Simulation summary

DFT-PBEsol predicts that cubic GdPt4In in F-43m ((001) biaxial strain, ε = +1.5%) has a volume of 18.2 Å³ per atom.
revPBE+D3(BJ) predicts that orthorhombic AlB3N4 in Imm2 (2 GPa) has a theoretical smallest direct gap of 2.637 eV.
optB88-vdW gives hexagonal Mo3CrN4 in P-6m2 ((0001) biaxial strain, ε = -1.6%) a density of states within about 0.2 eV of the Fermi level of 0.493 states/eV per atom.
CHGNet 0.3.0 (machine-learned potential) gives Zr2N2O in P1 (-1.5% uniaxial strain along [001]) a volume of 13.1 Å³ per atom.
WC gives CoAgAl2 in P4/mmm (-3% biaxial strain in the (001) plane) a magnetic moment of 0.10 μB per atom.
HSE06@PBE gives SnSi3O8 in C2/m a theoretical band gap of 5.47 eV.
CHGNet 0.3.0 (machine-learned potential) predicts that orthorhombic Ta2O5 (tantalum pentoxide) in Cmmm (remark: without LO-TO splitting) has a highest zone-center phonon of 793 cm⁻¹.
DFT-r2SCAN gives GaH2F in P4/mmm a lowest optical phonon at the zone centre (negative if imaginary) of 134.2 cm⁻¹.
DFT-PBEsol predicts that orthorhombic ScTaAl2 in Pmn2_1 has a density of states within about 0.2 eV of the Fermi level of 0.631 states/eV per atom.
DFT-PBEsol gives Au2Ge in P63/mmc a formation energy of 0.08 eV per atom.
PW91 gives rock-salt TiN in Fm-3m a volume of 9.6 Å³ per atom. When it is measured, the volume is 9.49 Å³/atom (diffraction).
DFT-PBE predicts that tetragonal Ba2RuNbO6 in P4/mmm has a magnetic moment of 0.12 μB per atom.
DFT-PBEsol gives trigonal AlGa2SbAs2 in P3m1 ((10-10) biaxial strain, ε = +2%) a volume of 25.4 Å³ per atom.
DFT (LDA) predicts that trigonal InAlSb2 in P3m1 has a volume of 31.2 Å³ per atom.
DFT-PBEsol gives AlZnInO4 in R3m (on the lattice of ScZnInO4) (remark: doubtful) a hole mass (harmonic mean over directions) of 2.021 m_e.
WC predicts that Ba2SrHf3O9 in P-3m1 (remark: doubtful: it includes the strain energy of another functional's geometry) has a formation energy of -3.59 eV per atom.
DFT-PBEsol gives rhombohedral PbSi3C4 in R3m a density of 5.721 g/cm³, a mean distance to the nearest neighbour of 1.868 Å, a lattice constant a of 2.908 Å, a lattice constant c of 40.37 Å and a mean distance from the Pb site to its 4 nearest neighbours of 2.526 Å.
SevenNet-0 (machine-learned potential) predicts that tetragonal CoRhAl2 in P4/mmm (remark: without LO-TO splitting) has a highest zone-center phonon of 351 cm⁻¹.
DFT-PBE gives orthorhombic Cd4S3Te in Amm2 (+3% biaxial strain parallel to (010), zero out-of-plane strain) a mean in-plane stress, positive in tension of 2.817 GPa.
PBE+D3(BJ) gives monoclinic Re2WTiTe8 in Pm (1.5 GPa) a lattice constant a of 6.294 Å, a lattice constant b of 3.433 Å, a lattice constant c of 13.08 Å, a density of 9.583 g/cm³, a mean distance to the nearest neighbour of 2.706 Å and a shortest distance from W to its first shell of neighbours of 2.686 Å.
DFT-PBEsol gives rhombohedral CdZn4S5 in R3m (+2.4% biaxial strain parallel to (0001), zero out-of-plane strain) an energy relative to the unstrained cell of 10.86 meV/atom and a mean in-plane stress, positive in tension of 3.668 GPa.
PBE+D3(BJ) predicts that WMoS3Te in P3m1 has a lattice constant a of 3.231 Å, a lattice constant c of 12.53 Å, a density of 7.383 g/cm³ and a mean distance to the nearest neighbour of 2.461 Å.
DFT-PBE predicts that NiSi in Pmmn (at 8 GPa) has a lowest optical phonon at the zone centre (negative if imaginary) of 184.2 cm⁻¹.
DFT (LDA) gives orthorhombic Sb2WO6 in Aea2 ((001) biaxial strain, ε = -3%) a volume of 12.5 Å³ per atom. When unstrained Sb2WO6 (P-1) is measured, the volume is 14.04 Å³/atom (295 K, diffraction).